* InGaAl2O6 (Cm), +1% biaxial strain in the (001) plane: HSE06@PBE calculated direct band gap 4.409 eV
* SnSi5C6 (#5), +2.4% (100) biaxial strain, out-of-plane dimension fixed: HSE06@PBE calculated direct band gap 2.302 eV
* BaSrIn2As2 (Pm): PBEsol calculated direct band gap 0.787 eV
* In4GeO8 (#12): LDA calculated direct band gap 1.264 eV
* PtO2, sheet: HSE06@PBE calculated direct band gap 3.676 eV
* Al3B5N8 (#38): PBEsol+D3(BJ) calculated direct band gap 2.674 eV
* AgCd2InS4 (Pmn21): HSE06@PBE calculated direct band gap 1.803 eV
* PdNa2C2 (#164): HSE06@PBE calculated direct band gap 1.829 eV [experiment: smallest direct gap 2.09 eV (powder, diffuse reflectance)]
* rock-salt BaTe: B3PW91 calculated direct band gap 3.032 eV
* CdZn2HgSe2Te2 (Cmm2): HSE06@PBE calculated direct band gap 0.911 eV
* ZnMgSc4S8 (#216): PBEsol calculated direct band gap 0.870 eV
* greenockite (CdS): r2SCAN calculated direct band gap 1.619 eV [experiment: band gap 2.58 eV (wurtzite, exciton reflectance)]